Calculated properties

At the Tersoff (force field) level, wurtzite BeO (P63mc) (+2.4% biaxial strain in the (10-10) plane) shows a V/N of 7.7 Å³ per atom. When unstrained BeO (P63mc) is measured, the volume is 6.90 Å³/atom (diffraction). According to PBE, orthorhombic MoW2Si6 (C222) (+2% biaxial strain parallel to (001)) has a V/N of 14.0 Å³ per atom. According to SevenNet-l3i5 (machine-learned potential), hexagonal AlCsSiO4 (P63) has a V/N of 16.6 Å³ per atom. Measurements on AlCsSiO4 (Pna21) find a volume of 16.22 Å³/atom (diffraction). At the PBEsol level, Ba3Au2 (R-3) (-2% biaxial strain in the (0001) plane) shows a V/N of 35.3 Å³ per atom. At the PBEsol level, orthorhombic Sn2Si (Imm2) (at p = 4 GPa) shows a V/N of 27.5 Å³ per atom. At the PBE+U level, tetragonal Ni9EuSi4 (I4/mcm) shows a V/N of 12.5 Å³ per atom. According to WC, orthorhombic HfV2ZrSi4 (Pmm2) (at p = 4 GPa) has a V/N of 15.1 Å³ per atom. At the PBE+D3(BJ) level, orthorhombic AlB3N4 (Pmm2) shows a V/N of 9.9 Å³ per atom.